[r²SCAN+rVV10] TlMn2AsTe (P4/nmm): volume = 25.4 Å³ per atom
[r²SCAN+U] NiCl2 (P6_3mc): volume = 21.2 Å³ per atom [expt.: NiCl2 (R-3m): volume = 20.31 Å³/atom (diffraction)]
[r²SCAN+U] Ni2F7 (Imma): volume = 12.1 Å³ per atom
[r²SCAN+rVV10] Cs4Pt2O (C2/m): volume = 28.1 Å³ per atom
[DFT-r2SCAN] RhUSi (Pnma), NSP calculation: volume = 16.6 Å³ per atom
[r²SCAN+rVV10] BaLaF5 (C2/c): volume = 16.2 Å³ per atom
[DFT-r2SCAN] clinopyroxene MnCaGe2O6: volume = 12.4 Å³ per atom
[DFT-r2SCAN] Li12O5N2 (Pmmm): volume = 8.4 Å³ per atom
[DFT-r2SCAN] defect chalcopyrite Ga2CdTe4: volume = 32.8 Å³ per atom [expt.: volume = 31.32 Å³/atom (diffraction)]
[DFT-r2SCAN] PbRbCs2F6 (Fm-3m): volume = 23.1 Å³ per atom
[DFT-r2SCAN] RbOH (P4mm): volume = 15.3 Å³ per atom
[DFT-r2SCAN] IrW2Ta6 (R-3): volume = 16.9 Å³ per atom
[DFT-r2SCAN] In2Sr3P4 (Pnnm): volume = 27.1 Å³ per atom
[DFT-r2SCAN] Ba9P4Br6 (C2/m): volume = 39.6 Å³ per atom
[r²SCAN+D4] BiAgTeI2 (P3m1): volume = 37.3 Å³ per atom
[DFT-r2SCAN] CuThSi (P6_3/mmc): volume = 20.2 Å³ per atom